Formula & Space group & System & Method & Remark & Result & measured \\
\hline
Zr$_{5}$Te$_{6}$ & P$\bar{3}$m1 & Na$_{Zr}$ (site 1 of 4), substituted fraction x = 1/15 & PBEsol & - & energy of substitution 1.71 eV & - \\
MoSn$_{4}$S$_{10}$ & C2/m & free-standing 2D crystal, 2-layer slab & HSE06 & - & magnetic moment 0.13 μ_B/atom & - \\
(110)-oriented Ag$_{4}$CuZn$_{5}$ surface & P4/mmm & slab thickness = 8.4 Å & vdW-DF3-opt2 & doubtful: it includes the strain energy of another functional's geometry & surface energy σ 1.13 J/m² & - \\
SrIrIn2 & Cmcm & (001) surface, 12.1 Å film & HSE06 & - & workfunction 3.67 eV & - \\
PtIBrCl & C2 & - & r²SCAN & - & mean bond length at the I site for 2-fold coordination 2.722 Å; mean bond length at the Cl site for 2-fold coordination 2.640 Å & - \\
FePd5Sb & P4/mmm & Co substituting for Fe, 1 in 4 & PBEsol & - & lattice parameter a 3.907 Å; c lattice constant 7.328 Å; average distance from the dopant site to its 12 nearest neighbors 2.718 Å; per-atom volume change ΔV/V$_{0}$ -0.230 % & - \\
(11$\bar{2}$0)-oriented AlSiCN surface & P3m1 & slab thickness = 10.8 Å & HSE06 & - & surface energy σ 2.64 J/m² & - \\
NaGa$_{5}$S$_{9}$ & P1 & middle pair & HSE06 & - & computed largest E$_{g}$ near the Fermi energy 2.660 eV; computed HOMO-LUMO gap 2.660 eV & - \\
CeY$_{3}$Ag$_{8}$In$_{4}$ & Pm$\bar{3}$m & - & PBEsol & - & DOS within ~0.4 eV of E$_{F}$ 0.944 states/eV per atom; spin polarization near E$_{F}$ 36.07 %; maximum local spin moment 0.570 μB; ΔH$_{mix}$ relative to CeAg$_{2}$In (Fm$\bar{3}$m) and YAg$_{2}$In (Fm$\bar{3}$m) 6.243 meV atom⁻¹ & - \\
(10$\bar{1}$0)-oriented AmCl$_{3}$ surface & P6$_{3}$/m & slab thickness = 12.7 Å & GAM & doubtful & DOS within ~0.2 eV of E$_{F}$ 1.697 states/eV per atom; spin polarization near E$_{F}$ 100 % & - \\
CsLiI$_{2}$ & P4/nmm & neutral Va$_{I}$ (6-fold site), 64-atom supercell & r²SCAN & - & total spin moment per cell 1 μB; maximum local spin moment 0.125 μB & - \\
D024 ZrPd$_{3}$ & P6$_{3}$/mmc & - & PBEsol & - & volume per atom 15.6 Å³ per atom & volume 15.74 Å³/atom (diffraction) \\
LiBaP & P63/mmc & neutral F interstitial, 24-atom cell, from the pure elements & r²SCAN & - & defect formation enthalpy ΔH$_{f}$ -3.93 eV & - \\
La$_{2}$PbI$_{2}$ & P$\bar{3}$m1 & - & r2SCAN+D3(BJ) & - & volume per atom 40.8 Å³ per atom & - \\
Au3Ge2 & P-1 & (010) surface, 10.5 Å film & LDA & doubtful: it includes the strain energy of another functional's geometry & surface energy σ 0.92 J/m² & - \\
In$_{2}$TeSe & P$\bar{6}$m2 & - & SCAN+rVV10 & - & ΔE$_{f}$ -0.48 eV/atom & - \\
InS & - & Sn$_{In}$ in a sheet, substituted fraction x = 1/18 & HSE06 & - & EA 4.48 eV & - \\
CoPTe & P2$_{1}$/c & - & PBEsol & - & volume per atom 16.6 Å³ per atom & - \\
(100)-oriented Ta$_{5}$Pt surface & C2/m & slab thickness = 14.4 Å & HSE06 & - & workfunction 4.15 eV & - \\
Mn$_{2}$Ga$_{2}$Se$_{5}$ & P$\bar{3}$m1 & free-standing 2D crystal, 1-layer & r2SCAN+rVV10 & not the ground state & ⟨d$_{NN}$⟩ 2.471 Å; thickness d from the bottommost to the topmost atom 12.77 Å; lattice parameter a 3.863 Å & - \\
LaZnSi & Cmcm & - & PBEsol & - & K$_{0}$ 84 GPa & - \\
KLaTi$_{2}$O$_{6}$ & C2/m & neutral Va$_{O}$ (2-fold site), relative to the pure elements, supercell of 30 atoms & r²SCAN & - & defect formation enthalpy ΔH$_{f}$ 6.08 eV & - \\
(100)-oriented EuAu$_{2}$Ge$_{2}$ surface & I4/mmm & slab thickness = 4.4 Å & PBEsol & - & ⟨d$_{NN}$⟩ 2.684 Å; film thickness measured between the outermost atomic centers 2.545 Å; shortest nearest-neighbor distance 2.563 Å & - \\
Zr$_{4}$Co$_{7}$Ge$_{6}$ & Im$\bar{3}$m & Cd$_{Zr}$, substituted fraction x = 1/8 & PBEsol & - & DOS within ~0.4 eV of E$_{F}$ 0.503 states/eV per atom & - \\
(100)-oriented Cs$_{3}$Rb$_{2}$I$_{5}$ surface & C2/m & slab thickness = 22.9 Å & mBEEF & - & ionization energy 5.26 eV & - \\
perovskite YGaO$_{3}$ & Pnma & C$_{O}$ (4-fold site), substituted fraction x = 1/24 & r2SCAN+D3(BJ) & - & total spin moment per cell 2 μB; maximum local spin moment 1.091 μB & - \\
(110)-oriented Ti$_{4}$FePd$_{3}$ surface & P4/mmm & slab thickness = 4.0 Å & r²SCAN & doubtful & magnetic moment 0.26 μ_B/atom & - \\
(001)-oriented rock-salt KBr surface & Fm$\bar{3}$m & slab thickness = 16.4 Å & HSE06 & - & computed VBM–CBM gap 5.50 eV & bulk KBr (Fm-3m): band gap 7.4 eV \\
(010)-oriented K$_{2}$Li$_{2}$HfSe$_{4}$ surface & C2/m & slab thickness = 6.0 Å & HSE06 & - & computed VBM–CBM gap 1.46 eV & - \\
Hf$_{2}$N$_{2}$O & I4/mmm & - & HSE06 & - & computed VBM–CBM gap 3.04 eV & - \\
(10$\bar{1}$0)-oriented Hf$_{3}$Ir$_{3}$GaGe$_{2}$ surface & P$\bar{6}$2m & slab thickness = 11.3 Å & HSE06 & - & DOS within ~0.2 eV of E$_{F}$ 0.457 states/eV per atom & - \\
(010)-oriented Ti$_{4}$W surface & P2$_{1}$/m & slab thickness = 4.6 Å & r²SCAN & - & ⟨d$_{NN}$⟩ 2.561 Å; film thickness measured between the outermost atomic centers 2.708 Å; shortest nearest-neighbor distance 2.535 Å & - \\